Ag3P11 (Cm): calculated and measured properties

### Volume
| source | value | notes |
|---|---|---|
| r²SCAN+rVV10 | 20.21 Å³/atom | calculated |
| PET-OMAD-S (machine-learned potential) | 19.78 Å³/atom | calculated |
| revTPSS | 20.29 Å³/atom | calculated |
| HSEsol | 19.93 Å³/atom | calculated |
| PET-OMat-S (machine-learned potential) | 20.81 Å³/atom | calculated |
| TM | 19.92 Å³/atom | calculated |
| PBE | 20.91 Å³/atom | calculated |
| PBEsol | 19.8 Å³/atom | calculated |
| AM05 | 20.25 Å³/atom | calculated |
| HSE06 | 20.67 Å³/atom | calculated |
| the RPA on the volume (on r²SCAN's orbitals) | 20.35 Å³/atom | calculated |
| r2SCAN | 20.54 Å³/atom | calculated |
| lab | 20.31 Å³/atom | diffraction |

### Density
| source | value | notes |
|---|---|---|
| r2SCAN | 3.84 g/cm³ | calculated |
| HSE06 | 3.811 g/cm³ | calculated |
| PBE | 3.77 g/cm³ | calculated |
| lab | 3.88 g/cm³ | monoclinic, X-ray density, X-ray diffraction |